Relaxed structures from a DFT study of Pd on Ge's site in GeSe2 (I-42d)

They can include metastable forms and reference structures, such as a clean host or a free molecule. Learned potentials proposed many of the starting structures, and made any amorphous part.

A periodic cell (Ge15PdSe32, charge -4), relaxed in r2SCAN+rVV10 with forces of up to 0.16 eV/Å left:
48
Lattice="-11.5864 0 0 0 -11.5864 0 -5.7932 -5.7932 9.6418" pbc="T T T"
Ge -5.808 -11.553 0.014
Ge -0.079 -5.765 0.027
Se -9.886 -9.708 0.786
Pd -11.414 -11.639 0.858
Se -1.52 -1.833 1.024
Se -7.323 -7.243 1.138
Se -4.429 -4.332 1.181
Se -7.26 -1.434 1.22
Se -4.413 -10.108 1.297
Se -1.438 -7.223 1.267
Se -10.202 -4.462 1.334
Ge -11.393 -8.74 2.212
Ge -11.741 -2.986 2.435
Ge -5.831 -2.878 2.437
Ge -5.871 -8.605 2.452
Se -12.618 -10.616 2.781
Se -10.179 -13.057 3.448
Se -7.353 -10.079 3.612
Se -7.262 -4.323 3.64
Se -4.358 -13.081 3.661
Se -4.539 -7.169 3.701
Se -10.358 -7.278 3.819
Se -13.043 -4.41 3.855
Ge -2.775 -8.758 4.511
Ge -8.803 -2.884 4.797
Ge -14.544 -14.531 4.942
Ge -8.766 -8.653 4.871
Se -7.308 -13.04 5.992
Se -13.164 -12.897 6.006
Se -10.178 -10.197 6.027
Se -4.397 -9.935 5.998
Se -13.269 -7.186 6.035
Se -10.209 -4.406 5.951
Se -7.346 -7.259 6.119
Se -4.403 -4.254 6.272
Ge -8.726 -11.628 7.233
Ge -14.638 -11.408 7.168
Ge -8.67 -5.62 7.307
Ge -14.611 -5.873 7.446
Se -7.191 -15.958 8.41
Se -12.98 -15.922 8.4
Se -15.989 -12.919 8.387
Se -13.074 -10.068 8.406
Se -10.184 -13.038 8.477
Se -7.351 -10.134 8.452
Se -10.144 -7.165 8.462
Se -15.937 -7.169 8.79
Ge -11.679 -11.562 9.609

A periodic cell (Ge15PdSe32, charge -4), relaxed in r2SCAN+rVV10 with forces of up to 0.15 eV/Å left:
48
Lattice="-11.5864 0 0 0 -11.5864 0 -5.7932 -5.7932 9.6418" pbc="T T T"
Ge -11.545 -5.748 0.018
Ge -5.798 -0.101 0.015
Pd -11.782 -11.567 0.845
Se -10.085 -9.766 0.941
Se -1.815 -1.801 0.88
Se -7.203 -7.285 1.141
Se -4.335 -10.208 1.2
Se -4.31 -4.375 1.215
Se -1.409 -7.131 1.255
Se -10.218 -4.307 1.302
Se -7.226 -1.512 1.304
Ge -11.436 -8.591 2.344
Ge -11.878 -2.806 2.265
Ge -5.784 -8.744 2.373
Ge -5.773 -2.98 2.497
Se -10.602 -12.542 2.813
Se -12.985 -10.122 3.347
Se -7.264 -10.126 3.608
Se -4.37 -7.284 3.579
Se -4.33 -13.12 3.714
Se -7.136 -4.378 3.742
Se -10.139 -7.187 3.791
Se -12.895 -4.311 3.85
Ge -8.84 -14.349 4.667
Ge -14.376 -8.705 4.686
Ge -14.473 -14.546 4.946
Ge -8.655 -8.666 4.879
Se -4.259 -10.122 5.911
Se -13.015 -7.24 5.88
Se -10.041 -10.267 5.983
Se -7.161 -13.196 6.126
Se -13.028 -12.987 6.062
Se -9.995 -4.464 6.078
Se -7.211 -7.343 6.181
Se -4.292 -4.372 6.2
Ge -8.537 -11.681 7.19
Ge -14.45 -11.493 7.227
Ge -14.53 -6.013 7.345
Ge -8.607 -5.768 7.399
Se -13.001 -16.068 8.412
Se -10.077 -13.021 8.447
Se -7.186 -10.152 8.379
Se -10.204 -7.319 8.411
Se -15.817 -12.958 8.476
Se -12.986 -10.087 8.477
Se -15.86 -7.276 8.595
Se -7.186 -16.073 8.657
Ge -11.541 -11.587 9.631

A periodic cell (Ge15PdSe32, charge -4), relaxed in r2SCAN+rVV10 with forces of up to 0.14 eV/Å left:
48
Lattice="-11.5864 0 0 0 -11.5864 0 -5.7932 -5.7932 9.6418" pbc="T T T"
Ge -11.557 -5.766 0.05
Ge -5.75 -0.107 0.023
Pd -11.792 -11.574 0.714
Se -1.859 -1.775 0.802
Se -10.125 -9.769 0.89
Se -7.15 -7.288 1.125
Se -4.266 -10.234 1.213
Se -4.253 -4.372 1.19
Se -1.433 -7.138 1.295
Se -10.27 -4.281 1.322
Se -7.154 -1.527 1.331
Ge -11.938 -2.742 2.236
Ge -11.453 -8.617 2.345
Ge -5.746 -8.765 2.351
Ge -5.702 -3.001 2.511
Se -10.645 -12.475 2.73
Se -12.947 -10.102 3.508
Se -7.232 -10.159 3.568
Se -4.353 -7.29 3.568
Se -4.292 -13.122 3.743
Se -10.084 -7.215 3.729
Se -7.067 -4.404 3.748
Se -12.886 -4.265 3.843
Ge -8.797 -2.77 4.582
Ge -14.366 -8.656 4.734
Ge -8.631 -8.704 4.838
Ge -14.452 -14.538 4.996
Se -12.962 -7.152 5.834
Se -4.243 -10.119 5.908
Se -10.013 -10.296 5.96
Se -9.988 -4.445 5.994
Se -7.141 -13.209 6.094
Se -13.015 -12.99 6.134
Se -7.205 -7.359 6.135
Se -4.268 -4.373 6.254
Ge -8.509 -11.706 7.173
Ge -14.446 -11.472 7.266
Ge -8.621 -5.774 7.312
Ge -14.454 -6 7.353
Se -10.215 -7.312 8.34
Se -10.05 -13.034 8.437
Se -7.175 -10.177 8.382
Se -7.157 -16.102 8.546
Se -12.965 -16.047 8.468
Se -15.801 -12.951 8.516
Se -12.994 -10.056 8.521
Se -15.681 -7.395 8.569
Ge -11.504 -11.574 9.609

A periodic cell (Ge15PdSe32, charge +2), relaxed in HSE06:
48
Lattice="-11.5864 0 0 0 -11.5864 0 -5.7932 -5.7932 9.6418" pbc="T T T"
Ge -5.84 -11.549 0.034
Ge -11.522 -5.786 0.167
Ge -5.774 -5.756 0.185
Se -10.954 -11.152 0.743
Se -4.35 -10.165 1.22
Se -1.348 -7.385 1.23
Se -1.115 -1.097 1.197
Se -7.186 -7.266 1.346
Se -4.37 -4.254 1.344
Se -7.256 -1.377 1.261
Se -10.13 -4.308 1.369
Ge -11.654 -9.095 2.256
Ge -5.697 -8.698 2.491
Ge -5.816 -2.773 2.493
Ge -11.527 -2.739 2.476
Se -10.002 -7.73 3.307
Se -13.137 -4.11 3.495
Se -13.121 -10.322 3.643
Se -4.225 -7.246 3.624
Se -10.11 -12.884 3.698
Se -4.404 -12.916 3.734
Se -7.249 -4.226 3.676
Se -6.944 -10.168 3.877
Ge -8.792 -14.457 4.829
Ge -14.286 -8.618 4.784
Ge -2.951 -14.371 4.872
Ge -8.549 -8.804 4.894
Se -10.443 -4.3 5.721
Se -12.731 -7.176 5.793
Se -7.384 -6.835 5.915
Se -4.245 -4.486 5.953
Se -13.079 -12.997 6.123
Se -9.997 -10.164 6.153
Se -7.325 -13.284 6.322
Se -4.164 -9.852 6.252
Ge -14.258 -5.902 7.042
Ge -9.049 -5.589 7.078
Ge -8.646 -11.606 7.447
Ge -14.416 -11.523 7.39
Pd -5.95 -5.801 8.048
Se -15.717 -7.435 8.139
Se -7.647 -15.682 8.282
Se -13.159 -15.989 8.488
Se -15.899 -12.958 8.524
Se -10.143 -7.135 8.459
Se -10.129 -12.988 8.625
Se -7.178 -10.159 8.597
Se -12.965 -10.119 8.581

A periodic cell (Ge15PdSe32, charge +1, net moment 1 μB), relaxed in HSE06:
48
Lattice="-11.5864 0 0 0 -11.5864 0 -5.7932 -5.7932 9.6418" pbc="T T T"
Ge -5.79 -11.572 0.043
Ge -5.813 -5.806 0.012
Se -10.197 -10.182 1.09
Se -1.398 -1.376 1.054
Se -7.221 -7.27 1.226
Se -1.443 -7.274 1.182
Se -10.186 -4.344 1.183
Se -4.39 -4.34 1.202
Se -4.342 -10.187 1.294
Se -7.245 -1.401 1.25
Ge -11.615 -2.858 2.341
Ge -11.601 -8.735 2.37
Ge -5.771 -8.678 2.445
Ge -5.824 -2.904 2.412
Se -10.152 -13.03 3.547
Se -10.124 -7.305 3.545
Se -13.079 -4.292 3.536
Se -4.352 -13.077 3.618
Se -13.02 -10.15 3.612
Se -4.304 -7.255 3.625
Se -7.269 -4.322 3.619
Se -7.218 -10.089 3.678
Ge -14.439 -8.69 4.826
Ge -8.756 -2.899 4.787
Ge -2.934 -2.93 4.839
Ge -8.685 -8.663 4.858
Se -10.218 -4.359 5.943
Se -13.08 -13.073 6.036
Se -10.125 -10.13 6.028
Se -4.307 -10.096 6.047
Se -12.965 -7.237 5.984
Se -7.316 -13.11 6.061
Se -7.299 -7.153 6.069
Se -4.304 -4.428 6.083
Ge -14.501 -11.604 7.229
Ge -8.714 -11.595 7.232
Ge -8.789 -5.719 7.237
Ge -14.373 -5.825 7.259
Se -15.97 -13.028 8.415
Se -10.154 -13.017 8.445
Se -13.05 -10.186 8.438
Se -7.249 -10.163 8.414
Se -12.983 -15.921 8.452
Se -10.123 -7.205 8.493
Se -7.478 -15.862 8.627
Se -15.642 -7.239 8.686
Pd -5.789 -5.769 9.39
Ge -5.815 -11.594 9.624

A periodic cell (Ge15PdSe32), relaxed in HSE06:
48
Lattice="-11.5864 0 0 0 -11.5864 0 -5.7932 -5.7932 9.6418" pbc="T T T"
Ge -5.763 -11.575 0.045
Ge -5.798 -5.804 0.064
Se -10.264 -10.275 1.002
Se -1.337 -1.302 0.961
Se -1.44 -7.248 1.183
Se -10.182 -4.355 1.184
Se -4.373 -10.146 1.306
Se -7.224 -7.264 1.261
Se -4.372 -4.351 1.259
Se -7.178 -1.44 1.256
Ge -11.617 -8.799 2.282
Ge -11.588 -2.783 2.257
Ge -5.804 -8.702 2.49
Ge -5.764 -2.874 2.473
Se -10.11 -13.006 3.501
Se -10.133 -7.389 3.478
Se -13.051 -4.21 3.47
Se -13.044 -10.17 3.566
Se -7.231 -4.306 3.641
Se -4.333 -13.037 3.698
Se -7.248 -10.134 3.703
Se -4.33 -7.282 3.67
Ge -14.406 -8.694 4.817
Ge -8.771 -2.901 4.763
Ge -14.456 -14.479 4.852
Ge -8.714 -8.695 4.854
Se -12.938 -7.222 5.936
Se -10.247 -4.382 5.856
Se -7.335 -7.155 6.031
Se -7.356 -13.103 6.058
Se -13.031 -13.046 6.072
Se -10.152 -10.132 6.059
Se -4.26 -10.094 6.067
Se -4.244 -4.42 6.051
Ge -8.799 -5.684 7.203
Ge -14.456 -11.583 7.264
Ge -8.737 -11.599 7.251
Ge -14.354 -5.848 7.252
Se -12.957 -15.942 8.445
Se -15.938 -13.021 8.41
Se -7.237 -10.177 8.396
Se -10.144 -13.022 8.498
Se -13.029 -10.166 8.502
Se -10.123 -7.197 8.457
Se -7.57 -15.809 8.567
Se -15.579 -7.259 8.664
Pd -5.809 -5.756 9.134
Ge -5.802 -11.598 9.614

A periodic cell (Ge15PdSe32, charge -1, net moment 1 μB), relaxed in HSE06:
48
Lattice="-11.5864 0 0 0 -11.5864 0 -5.7932 -5.7932 9.6418" pbc="T T T"
Ge -5.797 -5.793 0.033
Ge -5.776 -11.581 0.06
Se -10.165 -10.086 0.944
Se -1.436 -1.466 0.973
Se -7.225 -7.247 1.233
Se -1.423 -7.214 1.203
Se -10.19 -4.368 1.199
Se -4.359 -4.353 1.233
Se -4.369 -10.139 1.298
Se -7.191 -1.436 1.293
Ge -11.533 -8.739 2.27
Ge -11.675 -2.855 2.274
Ge -5.812 -8.694 2.466
Ge -5.766 -2.897 2.462
Se -10.163 -13.057 3.485
Se -13.007 -10.126 3.516
Se -10.17 -7.293 3.581
Se -4.332 -7.271 3.636
Se -13.032 -4.302 3.596
Se -7.244 -4.312 3.635
Se -4.32 -13.101 3.707
Se -7.272 -10.076 3.706
Ge -14.395 -8.688 4.777
Ge -8.776 -2.895 4.763
Ge -8.72 -8.63 4.876
Ge -14.466 -2.959 4.897
Se -10.191 -4.368 5.935
Se -7.341 -13.056 5.989
Se -4.251 -10.121 5.988
Se -12.968 -7.225 5.951
Se -13.03 -13.063 6.067
Se -10.149 -10.111 6.054
Se -7.317 -7.157 6.092
Se -4.266 -4.432 6.135
Ge -14.465 -11.587 7.227
Ge -8.717 -11.584 7.218
Ge -14.41 -5.915 7.325
Ge -8.742 -5.666 7.302
Se -12.971 -15.973 8.437
Se -15.94 -13.012 8.392
Se -7.231 -10.162 8.374
Se -10.165 -7.19 8.44
Se -10.13 -13.004 8.473
Se -13.041 -10.163 8.472
Se -7.538 -15.818 8.677
Se -15.603 -7.333 8.723
Pd -5.792 -5.793 9.288
Ge -5.802 -11.588 9.604

A periodic cell (Ge15PdSe32, charge -2), relaxed in HSE06:
48
Lattice="-11.5864 0 0 0 -11.5864 0 -5.7932 -5.7932 9.6418" pbc="T T T"
Ge -5.773 -11.579 0.032
Se -10.067 -9.874 0.83
Se -1.563 -1.668 0.906
Se -7.22 -7.239 1.195
Se -1.405 -7.198 1.231
Se -10.22 -4.382 1.228
Se -4.363 -4.35 1.2
Se -4.379 -10.126 1.272
Se -7.177 -1.437 1.277
Ge -11.468 -8.728 2.249
Ge -11.756 -2.88 2.269
Ge -5.82 -8.684 2.445
Ge -5.76 -2.903 2.448
Se -10.203 -13.083 3.466
Se -12.985 -10.114 3.484
Se -10.196 -7.261 3.646
Se -4.329 -7.26 3.599
Se -7.249 -4.324 3.6
Se -4.322 -13.123 3.713
Se -7.285 -10.056 3.69
Se -13.014 -4.346 3.683
Ge -14.382 -8.678 4.733
Ge -8.78 -2.901 4.73
Ge -8.71 -8.601 4.883
Ge -14.478 -2.988 4.918
Se -7.338 -13.053 5.933
Se -4.253 -10.096 5.939
Se -10.121 -10.121 6.042
Se -13.021 -7.205 5.959
Se -10.121 -4.38 5.965
Se -13.061 -13.04 6.051
Se -7.289 -7.189 6.132
Se -4.29 -4.412 6.185
Ge -8.699 -11.608 7.197
Ge -14.48 -11.544 7.205
Ge -14.48 -5.945 7.384
Ge -8.66 -5.651 7.367
Se -7.22 -10.186 8.346
Se -12.982 -15.986 8.416
Se -15.906 -12.992 8.386
Se -10.172 -7.181 8.399
Se -10.122 -13.016 8.458
Se -13.037 -10.134 8.454
Se -7.479 -15.831 8.748
Se -15.66 -7.349 8.771
Ge -11.588 -11.58 9.635
Ge -5.798 -11.598 9.603
Pd -5.787 -5.811 9.616

A periodic cell (Ge15PdSe32, charge -3, net moment 1 μB), relaxed in HSE06:
48
Lattice="-11.5864 0 0 0 -11.5864 0 -5.7932 -5.7932 9.6418" pbc="T T T"
Ge -5.785 -5.714 0.05
Se -10.203 -10.161 1.02
Se -1.321 -1.341 1.036
Se -4.343 -10.025 1.121
Se -1.408 -7.262 1.145
Se -7.242 -7.209 1.179
Se -10.194 -4.443 1.266
Se -4.315 -4.342 1.276
Se -7.078 -1.409 1.256
Ge -11.54 -8.784 2.265
Ge -11.685 -2.828 2.297
Ge -5.841 -8.703 2.374
Ge -5.618 -2.763 2.51
Se -10.04 -13.052 3.407
Se -13.065 -10.131 3.502
Se -4.151 -12.985 3.648
Se -7.298 -10.102 3.609
Se -10.218 -7.306 3.597
Se -4.373 -7.286 3.565
Se -12.984 -4.169 3.677
Se -7.102 -4.226 3.658
Ge -2.858 -8.683 4.744
Ge -8.722 -2.871 4.739
Ge -8.715 -8.644 4.816
Ge -14.573 -14.581 5.165
Se -13.093 -7.108 5.832
Se -10.174 -4.396 5.799
Se -12.98 -12.828 5.938
Se -7.309 -13.04 6.016
Se -10.124 -10.121 6.027
Se -4.274 -10.056 6.031
Se -7.279 -7.168 5.988
Se -4.821 -4.845 6.973
Ge -8.685 -11.558 7.226
Ge -14.395 -11.508 7.204
Ge -8.752 -5.703 7.183
Ge -14.53 -6.111 7.462
Se -15.88 -12.98 8.331
Se -10.204 -7.232 8.288
Se -13.027 -16.055 8.365
Se -7.197 -10.152 8.401
Se -10.12 -12.943 8.488
Se -13.057 -10.069 8.546
Se -7.609 -15.92 8.618
Se -15.529 -7.557 8.951
Pd -5.741 -5.913 9.004
Ge -17.346 -11.612 9.604
Ge -11.513 -5.776 9.591

A periodic cell (Ge15PdSe32, charge -4), relaxed in HSE06:
48
Lattice="-11.5864 0 0 0 -11.5864 0 -5.7932 -5.7932 9.6418" pbc="T T T"
Pd -11.573 -11.603 0.918
Se -9.946 -9.763 0.856
Se -1.662 -1.787 0.957
Se -7.218 -7.264 1.126
Se -4.383 -10.157 1.218
Se -1.383 -7.18 1.227
Se -4.383 -4.352 1.203
Se -7.202 -1.462 1.243
Se -10.236 -4.385 1.302
Ge -11.384 -8.66 2.238
Ge -11.816 -2.908 2.331
Ge -5.79 -8.667 2.403
Ge -5.81 -2.932 2.467
Se -12.789 -10.415 2.859
Se -10.383 -12.753 2.958
Se -7.294 -10.063 3.589
Se -4.318 -13.136 3.676
Se -4.387 -7.293 3.651
Se -7.263 -4.276 3.682
Se -10.29 -7.245 3.818
Se -12.909 -4.354 3.888
Ge -14.252 -8.805 4.542
Ge -8.903 -14.314 4.7
Ge -8.697 -8.634 4.854
Ge -14.498 -2.975 4.947
Se -4.263 -10.017 5.942
Se -7.237 -13.102 6.047
Se -13.097 -12.974 6.033
Se -10.073 -10.213 5.975
Se -13.205 -7.231 6.012
Se -10.057 -4.482 6.026
Se -7.266 -7.303 6.143
Se -4.357 -4.294 6.245
Ge -8.606 -11.624 7.186
Ge -14.523 -11.466 7.179
Ge -14.622 -5.931 7.425
Ge -8.589 -5.696 7.363
Se -12.998 -16.02 8.38
Se -10.106 -12.997 8.429
Se -15.891 -12.931 8.415
Se -12.998 -10.106 8.408
Se -7.237 -10.132 8.387
Se -10.125 -7.223 8.443
Se -7.109 -16.062 8.583
Se -15.958 -7.148 8.789
Ge -11.586 -11.575 9.604
Ge -5.802 -11.547 9.629
Ge -11.582 -5.825 9.625

A periodic cell (Ge15PdSe32, charge +4), relaxed in HSE06:
48
Lattice="-11.5864 0 0 0 -11.5864 0 -5.7932 -5.7932 9.6418" pbc="T T T"
Ge -5.747 -11.601 0.069
Ge -11.682 -5.82 0.238
Ge -5.793 -5.821 0.201
Se -0.669 -0.56 0.711
Se -10.529 -10.617 1.177
Se -7.275 -1.379 1.233
Se -4.295 -10.203 1.259
Se -7.227 -7.359 1.296
Se -1.481 -7.387 1.316
Se -4.376 -4.29 1.331
Se -10.31 -4.265 1.355
Ge -11.593 -2.511 2.299
Ge -11.678 -8.944 2.45
Ge -5.936 -2.897 2.446
Ge -5.712 -8.75 2.465
Se -13.257 -3.807 3.448
Se -10.022 -7.62 3.462
Se -4.293 -7.179 3.53
Se -7.338 -4.47 3.517
Se -10.003 -12.925 3.636
Se -13.181 -10.258 3.74
Se -4.813 -12.98 3.916
Se -6.935 -10.21 3.865
Ge -14.316 -8.458 4.711
Ge -8.904 -3.156 4.651
Ge -8.607 -8.899 4.878
Ge -3.15 -14.239 4.96
Se -12.621 -7.101 5.596
Se -10.488 -4.445 5.759
Se -4.271 -4.792 5.945
Se -9.999 -10.444 6.026
Se -7.382 -7.145 5.958
Se -13.302 -12.809 6.147
Se -7.344 -13.791 6.432
Se -4.225 -9.317 6.555
Ge -14.033 -5.915 6.994
Ge -8.972 -5.729 6.987
Ge -8.714 -11.778 7.468
Ge -14.522 -11.37 7.572
Pd -5.567 -5.709 7.949
Se -7.45 -15.613 8.029
Se -15.46 -7.547 8.173
Se -13.076 -16.017 8.503
Se -7.252 -10.277 8.497
Se -10.217 -13.12 8.633
Se -15.949 -12.897 8.602
Se -12.912 -10.072 8.643
Se -9.956 -7.152 8.554

A periodic cell (Ge15PdSe32, charge -2, net moment 2 μB), relaxed in HSE06:
48
Lattice="-11.5864 0 0 0 -11.5864 0 -5.7932 -5.7932 9.6418" pbc="T T T"
Ge -5.777 -11.581 0.025
Ge -5.797 -5.797 0.022
Ge -0.01 -5.795 0.008
Se -10.16 -10.177 1.113
Se -1.45 -1.394 1.097
Se -7.22 -7.264 1.216
Se -1.393 -7.249 1.237
Se -10.214 -4.335 1.224
Se -4.363 -4.347 1.219
Se -4.363 -10.149 1.278
Se -7.194 -1.444 1.257
Ge -11.481 -8.759 2.327
Ge -11.714 -2.815 2.305
Ge -5.808 -8.71 2.455
Ge -5.772 -2.891 2.451
Se -10.143 -13.041 3.48
Se -13.024 -10.118 3.534
Se -10.151 -7.271 3.632
Se -4.347 -7.283 3.638
Se -13.024 -4.302 3.631
Se -7.241 -4.302 3.636
Se -4.34 -13.096 3.712
Se -7.261 -10.088 3.705
Ge -14.404 -8.693 4.789
Ge -8.785 -2.886 4.76
Ge -8.697 -8.626 4.882
Ge -14.483 -2.963 4.896
Se -12.954 -7.199 5.871
Se -10.214 -4.394 5.854
Se -7.338 -13.034 5.967
Se -4.266 -10.143 5.985
Se -13.048 -13.063 6.069
Se -10.131 -10.109 6.064
Se -7.306 -7.176 6.117
Se -4.265 -4.419 6.151
Ge -14.48 -11.593 7.238
Ge -8.706 -11.587 7.229
Ge -14.403 -5.947 7.291
Ge -8.743 -5.628 7.26
Se -12.976 -15.981 8.408
Se -15.939 -13.012 8.432
Se -7.237 -10.169 8.412
Se -10.16 -7.172 8.405
Se -7.536 -15.762 8.533
Se -10.114 -13.015 8.488
Se -13.055 -10.164 8.478
Se -15.599 -7.378 8.595
Pd -5.795 -5.787 9.263

A periodic cell (Ge15PdSe32, net moment 2 μB), relaxed in HSE06:
48
Lattice="-11.5864 0 0 0 -11.5864 0 -5.7932 -5.7932 9.6418" pbc="T T T"
Ge -5.801 -5.795 0.011
Ge -5.791 -11.581 0.052
Se -10.115 -9.971 0.953
Se -1.477 -1.58 0.987
Se -7.213 -7.255 1.221
Se -1.431 -7.226 1.188
Se -10.177 -4.371 1.184
Se -4.377 -4.344 1.212
Se -4.353 -10.17 1.284
Se -7.227 -1.427 1.262
Ge -11.534 -8.681 2.325
Ge -11.668 -2.928 2.327
Ge -5.776 -8.677 2.443
Ge -5.802 -2.903 2.431
Se -10.195 -13.071 3.507
Se -12.974 -10.117 3.545
Se -4.322 -13.1 3.643
Se -4.292 -7.258 3.609
Se -10.157 -7.244 3.613
Se -13.045 -4.362 3.623
Se -7.266 -4.317 3.623
Se -7.23 -10.059 3.691
Ge -14.404 -8.692 4.786
Ge -8.761 -2.886 4.775
Ge -8.697 -8.625 4.862
Ge -14.49 -2.961 4.858
Se -13.05 -13.077 6.033
Se -7.319 -13.051 5.991
Se -10.132 -10.112 6.019
Se -4.268 -10.124 5.982
Se -12.986 -7.244 6.007
Se -10.168 -4.336 5.999
Se -7.287 -7.17 6.095
Se -4.299 -4.416 6.107
Ge -14.475 -11.602 7.205
Ge -8.711 -11.576 7.207
Ge -14.426 -5.863 7.298
Ge -8.728 -5.706 7.29
Se -12.988 -15.956 8.442
Se -15.965 -13.016 8.372
Se -10.137 -12.998 8.441
Se -13.049 -10.179 8.441
Se -7.235 -10.156 8.379
Se -10.147 -7.193 8.46
Se -7.398 -15.88 8.645
Se -15.737 -7.265 8.661
Ge -5.806 -11.588 9.598
Pd -5.789 -5.791 9.592

A periodic cell (Ge15PdSe32, charge +2, net moment 4 μB), relaxed in HSE06 with forces of up to 0.12 eV/Å left:
48
Lattice="-11.5864 0 0 0 -11.5864 0 -5.7932 -5.7932 9.6418" pbc="T T T"
Ge -5.787 -11.568 0.059
Ge -11.592 -5.797 0.129
Ge -5.795 -5.793 0.181
Se -10.699 -10.851 0.972
Se -0.919 -0.772 0.956
Se -7.253 -1.396 1.248
Se -4.324 -10.178 1.271
Se -1.408 -7.355 1.254
Se -7.206 -7.307 1.336
Se -10.202 -4.264 1.282
Se -4.38 -4.296 1.34
Ge -11.564 -2.647 2.345
Ge -11.639 -8.949 2.352
Ge -5.722 -8.73 2.506
Ge -5.853 -2.836 2.485
Se -10.004 -7.594 3.379
Se -13.181 -4.009 3.404
Se -10.11 -12.889 3.635
Se -4.257 -7.273 3.646
Se -7.297 -4.293 3.647
Se -13.058 -10.283 3.683
Se -4.513 -12.955 3.788
Se -7.042 -10.194 3.825
Ge -14.317 -8.639 4.817
Ge -8.85 -2.929 4.782
Ge -3.018 -14.377 4.901
Ge -8.594 -8.797 4.892
Se -12.713 -7.156 5.71
Se -10.442 -4.399 5.697
Se -7.366 -6.992 5.977
Se -4.244 -4.607 6.007
Se -13.122 -13.021 6.135
Se -10.062 -10.189 6.113
Se -7.385 -13.33 6.271
Se -4.202 -9.856 6.279
Ge -14.173 -5.939 7.083
Ge -8.984 -5.626 7.069
Ge -8.712 -11.647 7.388
Ge -14.458 -11.529 7.396
Pd -5.775 -5.761 8.17
Se -7.632 -15.676 8.263
Se -15.522 -7.463 8.275
Se -13.076 -15.988 8.49
Se -15.932 -12.977 8.536
Se -7.22 -10.195 8.509
Se -10.085 -7.148 8.488
Se -10.153 -13.026 8.62
Se -12.992 -10.145 8.592

A periodic cell (Ge15PdSe32, charge +2, net moment 2 μB), relaxed in HSE06 with forces of up to 0.11 eV/Å left:
48
Lattice="-11.5864 0 0 0 -11.5864 0 -5.7932 -5.7932 9.6418" pbc="T T T"
Ge -5.705 -11.551 0.005
Ge -11.671 -5.814 0.15
Ge -5.764 -5.768 0.151
Se -11.132 -11.156 0.946
Se -4.296 -10.148 1.249
Se -1.517 -7.411 1.175
Se -7.198 -1.366 1.189
Se -7.175 -7.285 1.305
Se -4.339 -4.278 1.314
Se -1.265 -1.139 1.256
Se -10.295 -4.357 1.401
Ge -11.837 -9.071 2.294
Ge -5.833 -2.834 2.442
Ge -5.718 -8.725 2.49
Ge -11.653 -2.775 2.533
Se -10.057 -7.762 3.134
Se -4.246 -7.252 3.61
Se -7.251 -4.293 3.629
Se -10.148 -12.966 3.688
Se -13.21 -10.333 3.741
Se -13.19 -4.136 3.702
Se -4.496 -12.955 3.753
Se -7.02 -10.211 3.786
Ge -8.67 -8.839 4.761
Ge -14.36 -8.612 4.85
Ge -8.782 -2.929 4.79
Ge -3.064 -14.342 4.97
Se -12.65 -7.243 5.726
Se -10.285 -4.413 5.815
Se -7.358 -7.186 5.88
Se -4.233 -4.757 5.904
Se -10.107 -10.206 6.034
Se -7.337 -13.194 6.179
Se -13.2 -12.967 6.203
Se -4.247 -9.701 6.399
Ge -14.027 -5.9 7.044
Ge -8.742 -5.667 7.068
Ge -8.72 -11.596 7.337
Ge -14.513 -11.43 7.451
Se -7.421 -15.526 8.132
Pd -5.316 -5.143 8.176
Se -12.962 -15.925 8.427
Se -15.509 -7.177 8.361
Se -10.179 -12.998 8.526
Se -7.257 -10.166 8.525
Se -9.956 -7.122 8.484
Se -15.938 -12.931 8.569
Se -12.986 -10.092 8.625

A periodic cell (Ge15PdSe32, charge -1, net moment 3 μB), relaxed in HSE06:
48
Lattice="-11.5864 0 0 0 -11.5864 0 -5.7932 -5.7932 9.6418" pbc="T T T"
Ge -5.791 -11.584 0.008
Ge -5.8 -5.796 0.004
Se -4.361 -10.159 1.239
Se -10.091 -10.07 1.197
Se -7.214 -7.264 1.203
Se -1.402 -7.253 1.211
Se -10.2 -4.335 1.204
Se -4.381 -4.339 1.205
Se -1.502 -1.498 1.188
Se -7.226 -1.444 1.212
Ge -11.499 -8.681 2.392
Ge -5.777 -8.688 2.427
Ge -11.688 -2.897 2.379
Ge -5.812 -2.897 2.42
Se -10.163 -13.065 3.53
Se -4.35 -13.092 3.645
Se -12.997 -10.105 3.563
Se -4.312 -7.266 3.61
Se -7.262 -4.315 3.623
Se -7.224 -10.075 3.672
Se -10.145 -7.214 3.671
Se -13.029 -4.364 3.671
Ge -14.425 -8.697 4.794
Ge -2.912 -2.95 4.847
Ge -8.752 -2.884 4.787
Ge -8.685 -8.634 4.851
Se -13.062 -13.062 6.024
Se -7.308 -13.032 5.988
Se -10.123 -10.117 6.018
Se -4.289 -10.146 5.981
Se -12.994 -7.235 5.956
Se -10.169 -4.35 5.966
Se -7.274 -7.214 6.088
Se -4.31 -4.381 6.089
Ge -14.486 -11.603 7.212
Ge -8.702 -11.573 7.212
Ge -14.457 -5.88 7.243
Ge -8.694 -5.694 7.242
Se -13.024 -15.979 8.421
Se -7.288 -15.879 8.432
Se -15.948 -13.012 8.416
Se -10.129 -13 8.444
Se -13.05 -10.178 8.438
Se -7.24 -10.163 8.413
Se -15.839 -7.281 8.445
Se -10.118 -7.177 8.435
Ge -5.803 -11.587 9.637
Pd -5.783 -5.793 9.627
